| formula | space group | case | observed | theory | result |
|---|---|---|---|---|---|
| magnesium chromium iron oxide (MgCr3Fe2O8) | R3m | neutral vacant Fe site (Va_Fe) (6-fold site), supercell of 28 atoms | - | DFT-LDA | DOS near EF (about ±0.4 eV) 0.489 states/eV per atom; spin polarisation of the electronic states near the Fermi level 43.15 %; total magnetic moment per cell 11.62 μ_B; largest atomic spin magnetic moment 3.746 μ_B |
| La2PdGe2 | C2/m | Ni substituting for Pd, 1 in 6 | - | r2SCAN meta-GGA | DOS near EF (about ±0.4 eV) 0.561 states/eV per atom |
| RhPd3 | Pm-3m | neutral H interstitial, 32-atom cell | - | DFT (PBEsol) | DOS near EF (about ±0.4 eV) 1.590 states/eV per atom |
| Mo-Co-Ag compound Mo6CoAg | Pm-3 | neutral Ag-on-Co antisite (Ag_Co), supercell of 32 atoms | - | DFT (PBEsol) | DOS near EF (about ±0.4 eV) 0.997 states/eV per atom; spin polarisation of the electronic states near the Fermi level -3.16 % |
| Mg-Hf-Pt-Zn compound MgHfPtZn | F-43m | Al-on-Pt substitution (Al_Pt), 25% Al substitution | - | rMS-RPBEl | DOS near EF (about ±0.4 eV) 0.332 states/eV per atom |
| Ta2GaC MAX phase | - | Zn-on-Ga substitution (Zn_Ga), 1 of 8 replaced | - | r2SCAN+SOC | DOS near EF (about ±0.4 eV) 0.338 states/eV per atom |
| Mg-Zr-Co compound MgZrCo4 | F-43m | neutral Zr-on-Co antisite (Zr_Co), supercell of 24 atoms | - | vdW-DF2 | DOS near EF (about ±0.4 eV) 1.177 states/eV per atom; spin polarisation of the electronic states near the Fermi level -33.45 %; total magnetic moment per cell 8.984 μ_B; largest atomic spin magnetic moment 0.886 μ_B |
| copper(II) oxide | P42/mmc | Ge-on-O substitution (Ge_O), 12.5% Ge substitution | - | HSE06 hybrid DFT | DOS near EF (about ±0.4 eV) 0.360 states/eV per atom |
| Zr-Fe-Ga compound Zr6FeGa2 | P-62m | - | - | r2SCAN+rVV10 | DOS near EF (about ±0.4 eV) 1.014 states/eV per atom |
| platinum cobalt oxide (PtCoO2) | R-3m | Au-on-Co substitution (Au_Co), 1 of 7 replaced | - | r2SCAN meta-GGA | DOS near EF (about ±0.4 eV) 0.219 states/eV per atom; spin polarisation of the electronic states near the Fermi level 18.24 %; total magnetic moment per cell 2.019 μ_B; largest atomic spin magnetic moment 0.787 μ_B |
| 6R-tantalum diselenide | - | Gd-on-Ta substitution (Gd_Ta) (site 2 of 2), 1 of 8 replaced | - | rVV10 | DOS near EF (about ±0.4 eV) 0.498 states/eV per atom; spin polarisation of the electronic states near the Fermi level 4.40 %; total magnetic moment per cell 7.297 μ_B; largest atomic spin magnetic moment 6.969 μ_B |
| Hf-Ti-In-Al compound HfTiInAl | I4/mmm | - | - | DFT-LDA | DOS near EF (about ±0.4 eV) 0.754 states/eV per atom |
| magnesium platinum phosphide (MgPt5P) | P4/mmm | - | - | r2SCAN+SOC | DOS near EF (about ±0.4 eV) 0.409 states/eV per atom |
| Fe-Ga compound Fe3Ga | Pm-3n | - | Fe3Ga (Fm-3m): ordered moment 1.7 μB (for Fe) | r2SCAN meta-GGA | DOS near EF (about ±0.4 eV) 0.519 states/eV per atom; spin polarisation of the electronic states near the Fermi level -24.93 %; largest atomic spin magnetic moment 2.564 μ_B |
| Ti-Pd-Ag compound Ti2Pd3Ag | P4mm | Pt-on-Ag substitution (Pt_Ag), 1 of 4 replaced | - | rSCAN | DOS near EF (about ±0.4 eV) 0.507 states/eV per atom |
| Al5 In1 N4 P2 | Cm | Ge-on-Al substitution (Ge_Al) (site 3 of 5), 1 of 15 replaced | - | DFT (PBEsol) | DOS near EF (about ±0.4 eV) 0.060 states/eV per atom |